compound & space group & case & observed & method & result \\
\hline
half-Heusler SnNiTi & - & under 5 GPa & SnNiTi (AgAsMg type, F-43m) at ambient pressure: density 7.14 g/cm³ (powder, X-ray density); SnNiTi (F-43m) at ambient pressure: a = 5.935 Å (X-ray powder diffraction) & DFT (r2SCAN) & a 5.842 Å; crystal density 7.506 g/cm3; mean distance to the closest neighbouring atom 2.529 Å; shortest Ti nearest-neighbour distance 2.529 Å; longest center-to-vertex distance in the Ti coordination polyhedron 2.529 Å; relative volume variation -3.341 % \\
Ga$_{3}$Ni$_{2}$ & P-3m1 & (0001) in-plane biaxial strain of +2% & unstrained Ga3Ni2 (D5_13 type, P-3m1): a = 4.06, c = 4.9 Å & DFT (PBEsol) & a 4.084 Å; c-axis lattice parameter 4.811 Å; crystal density 7.805 g/cm3; mean distance to the closest neighbouring atom 2.413 Å; shortest Ga nearest-neighbour distance 2.403 Å; longest center-to-vertex distance in the Ga coordination polyhedron 2.927 Å \\